Q: What does GGA-PBEsol give for Cs2LiVS4 (Fddd) (-1.2% uniaxial strain along [010])?
A: The lattice constant a is 5.815 Å, the lattice constant b is 13.47 Å, the lattice constant c is 24.16 Å, the density is 3.173 g/cm³, the mean distance to the nearest neighbour is 2.513 Å and the shortest distance from Cs to its first shell of neighbours is 3.495 Å.
Experiment gives Cs2LiVS4 (Fddd) a = 5.832, b = 13.61, c = 24.177 Å (diffraction, on the paper's own axes).

Q: What does GGA-PBE give for the yttrium nickel germanide YNi4Ge2 (P42/mnm, tetragonal)?
A: The lattice constant a is 7.284 Å and the lattice constant c is 3.746 Å.

Task: estimate the PBE+D3(BJ) result for WMoS2Te2 (P-6m2).
Answer: lattice constant a 3.302 Å, lattice constant c 12.95 Å, density 8.132 g/cm³, mean distance to the nearest neighbour 2.563 Å, shortest distance from Mo to its first shell of neighbours 2.685 Å and longest distance from Mo to its first shell of neighbours 2.685 Å

Task: estimate the PBE+U result for the nickel vanadium bismuth oxide NiVBi2O8 (Imm2, orthorhombic).
Answer: lattice constant a 6.791 Å, lattice constant b 6.917 Å and lattice constant c 6.434 Å

Task: estimate the GGA-PBEsol result for CoNi3Ge2Si2 (Pm) (+1.5% biaxial strain in the (001) plane).
Answer: lattice constant a 5.371 Å, lattice constant b 3.308 Å, lattice constant c 5.639 Å, density 7.234 g/cm³, mean distance to the nearest neighbour 2.298 Å and shortest distance from Co to its first shell of neighbours 2.239 Å

Task: estimate the GGA-PBEsol result for cubic SrRuO3 (Pm-3m).
Answer: lattice constant a 3.905 Å, density 6.599 g/cm³ and mean distance to the nearest neighbour 2.114 Å
In experiments on SrRuO3 (orthorhombic, Pnma), the density is 6.484 g/cm³.

Q: What does GGA-PBEsol give for ordered Hf0.25Zr0.75O2 (P-4m2, tetragonal) (+1.5% equibiaxial strain in (001))?
A: The lattice constant a is 3.633 Å, the lattice constant c is 10.28 Å, the density is 7.099 g/cm³, the mean distance to the nearest neighbour is 2.086 Å, the shortest distance from O to its first shell of neighbours is 2.082 Å and the longest distance from O to its first shell of neighbours is 2.088 Å.

Q: What does GGA-PBEsol give for the strontium titanium lead oxide Sr2TiPbO6 (P4/mmm, tetragonal)?
A: The lattice constant a is 4.078 Å, the lattice constant c is 8.109 Å, the density is 6.481 g/cm³ and the mean distance to the nearest neighbour is 2.140 Å.

Task: estimate the GGA-PBEsol result for the lanthanum gallium aluminum arsenide La2GaAl2As (Imm2, orthorhombic) (+1.6% equibiaxial strain in (001)).
Answer: lattice constant a 4.397 Å, lattice constant b 4.411 Å, lattice constant c 14.56 Å, density 5.604 g/cm³, mean distance to the nearest neighbour 2.720 Å and shortest distance from As to its first shell of neighbours 2.471 Å

Task: estimate the GGA-PBEsol result for CrNSiTi (R3m, rhombohedral).
Answer: lattice constant a 2.901 Å, lattice constant c 18.70 Å, density 5.188 g/cm³, mean distance to the nearest neighbour 2.124 Å, shortest distance from Cr to its first shell of neighbours 1.933 Å and longest distance from Cr to its first shell of neighbours 1.933 Å

Task: estimate the r²SCAN+D3(BJ) result for BrMgNZn (R3m, rhombohedral) (at a pressure of 1.5 GPa).
Answer: lattice constant a 3.327 Å, lattice constant c 18.12 Å, density 5.266 g/cm³, mean distance to the nearest neighbour 2.269 Å, shortest distance from Zn to its first shell of neighbours 2.089 Å and longest distance from Zn to its first shell of neighbours 2.089 Å

Task: estimate the r²SCAN result for the sodium manganese vanadium fluoride NaMnVF6 (P42nm, tetragonal).
Answer: lattice constant a 4.847 Å, lattice constant c 9.708 Å, density 3.536 g/cm³, mean distance to the nearest neighbour 1.992 Å, shortest distance from F to its first shell of neighbours 1.933 Å and longest distance from F to its first shell of neighbours 2.495 Å